DFT results

Cd4Hg2Se2TeS3 (C2) by CAM-B3LYP -> calculated E_g 3.47 eV
Ag1 Ga1 S3 Zn1 (Cm) by vdW-DF3-opt1 -> V/N 20.6 Å³/atom
Al1 Ir1 Mo6 (Pm-3) by HSE12s (remark: doubtful) -> density of states within about 0.2 eV of the Fermi energy 0.635 states/eV per atom
Ca1 Pb4 S2 Se3 (Cm) by DFT-PBEsol -> V/N 26.8 Å³/atom
Ga2 Ti1 Zn1 (P4/mmm) by DFT-PBEsol -> density of states within about 0.2 eV of the Fermi energy 0.281 states/eV per atom, mean Fermi speed 6.751 10⁵ m/s, ħω_p (directional average) 5.295 eV, ħω_p,ab 5.205 eV, free-carrier plasma energy in the c direction 5.471 eV, direction-averaged ρλ 13.88 10⁻¹⁶ Ω m²
ordered LiTe0.25S0.75 (P1) by DFT (r2SCAN) -> CBM effective mass 0.39 mₑ
Mo1 Nb1 Ti1 Zn1 (P4mm), -2% uniaxial deformation along [001] by rVV10 -> density of states within about 0.2 eV of the Fermi energy 0.857 states/eV per atom, mean Fermi speed 2.793 10⁵ m/s, E_strain 3.528 meV/atom, uniaxial stress (tension positive) -3.275 GPa
Mo1 Re1 S8 Sn2 (P3m1) by rVV10 (remark: doubtful: differences from other cells or methods may come from unequal k-meshes, smearings or other settings) -> lowest ω_opt(Γ) (< 0 if imaginary) -43.51 cm^-1
SrSnO3 (Cmcm), -0.8% uniaxial strain along [100] by rigid-ion Morse (force field) -> E_strain 0.727 meV/atom, uniaxial stress (tension positive) -2.193 GPa
Ca2 Ga3 Mg1 (R-3m) by hybrid DFT (HSE06) (remark: without LO-TO splitting) -> highest phonon wavenumber at q = 0 (without LO–TO splitting) 302 cm^-1
N1 P1 Se1 (I212121) by DFT (LDA) -> hole effective mass (harmonic mean over directions) 0.781 mₑ, Hill shear modulus 27.17 GPa, E_VRH 64.01 GPa, ν (Hill average) 0.178, longitudinal sound velocity v_l (polycrystalline) 4.327 km/s
As2 S1 Sc3 (P-3m1), ε_biax = +2.4% in the (0001) plane by hybrid DFT (HSE06) (remark: without LO-TO splitting) -> highest phonon wavenumber at q = 0 (without LO–TO splitting) 280 cm^-1
Cl2 Cu1 K1 (R-3m), ε_biax = -1% in the (0001) plane by DFT (r2SCAN) -> V/N 34.9 Å³/atom
Al1 Ga1 In1 N3 (Cm), ε_biax = -0.8% in the (010) plane by DFT (r2SCAN) -> a-axis length 10.76 Å, lattice parameter b 3.264 Å, c-axis length 4.592 Å, ρ 5.771 g/cm3, average nearest-neighbour interatomic distance 1.932 Å, shortest Al nearest-neighbour distance 1.867 Å
ordered Cd0.25Zn0.75O (P-43m) by HLE17 -> calculated smallest valence-to-conduction band gap at the same k-point 1.794 eV [measured: Cd0.25Zn0.75O (alloy, P63mc): band gap 2.46 eV (film, near-band-edge luminescence)]
reidite (ZrSiO4), +2.4% biaxial strain parallel to (001), zero out-of-plane strain by hybrid DFT (HSE06) -> average nearest-neighbour interatomic distance 1.755 Å, shortest Si nearest-neighbour distance 1.668 Å, longest Si bond length in the first coordination shell 1.668 Å